Calculated properties

formula; space group; theory; average volume per atom [Å^3/atom]; observed
PbSbPS; R3m, No. 160; r2SCAN meta-GGA; 26.0; -
Si7C; P-43m; r2SCAN meta-GGA; 17.3; -
Cr3Mo8N12; P-31m; r2SCAN meta-GGA; 9.7; -
hexagonal lithium phosphide; -; r2SCAN+rVV10; 14.5; volume = 14.63 Å³/atom (167 K, diffraction)